First-principles data

Formula & Symmetry & Case & lab value & Theory & V/N [Å^3/atom] \\
\hline
MgZnMo$_2$O$_8$ & #3 & - & - & r²SCAN & 11 \\
Na$_2$O & #62 & - & Na2O (Fm-3m): volume 14.25 Å³/atom (diffraction) & MACE-MPA-0 (machine-learned potential) & 14 \\
Mg2Sc2O5 & P63/mmc & -3% uniaxial strain along [1-100] & - & PBEsol & 12 \\
Au$_4$Si & #129 & - & - & PBEsol & 17 \\
Sb2B3N5 & I-4m2 & - & - & MACE-MPA-0 (machine-learned potential) & 10 \\
AuCd$_2$InSe$_4$ & #121 & - & - & HSE06 & 28 \\
NbInF$_3$ & #221 & - & - & r²SCAN & 16 \\
Lu$_2$GeO$_2$ & #139 & - & - & PBEsol & 17 \\
WMo$_4$Si$_3$ & #140 & - & - & r²SCAN & 14 \\
Pt$_4$MgGa$_5$ & #8 & uniaxial strain ε = -1% along [001] & - & HSEsol & 16 \\
NaHgSe & #12 & uniaxial strain ε = +1% along [001] & - & PBEsol & 28 \\
PuO & #166 & uniaxial strain ε = +2.4% along [1-100] & - & MACE-MPA-0 (machine-learned potential) & 15 \\
Pt$_3$Ni & #123 & - & - & EAM (force field) & 14 \\
Ba$_2$SnGeO$_6$ & #123 & (001) in-plane biaxial strain of +2.4% & - & MACE-MPA-0 (machine-learned potential) & 14 \\
BiNi$_2$GaO$_6$ & #146 & (11-20) in-plane biaxial strain of -2.4% & - & PBEsol & 10 \\
BaPtGe$_3$ & #107 & - & volume 21.31 Å³/atom (293 K, diffraction) & SOGGA11 & 22 \\
Pd$_6$AuCu & #123 & uniaxial strain ε = -1.2% along [001] & - & r²SCAN & 15 \\
AgOF & #12 & - & - & PBEsol & 14 \\
AgAu$_3$Hg$_4$S$_4$ & #2 & (100) in-plane biaxial strain of +1.5% & - & HSE06 & 27 \\
CaHfN2 & I41/amd & - & - & r²SCAN & 13 \\
RbLiCuP & #11 & - & - & PBEsol & 23 \\
Nb$_6$GaCo & #200 & - & - & PBEsol & 16 \\
Sr$_5$CaHg$_4$ & #123 & - & - & PET-OMat-S (machine-learned potential) & 36 \\
Y$_2$IrCo$_3$ & #166 & - & - & HSE06 & 17 \\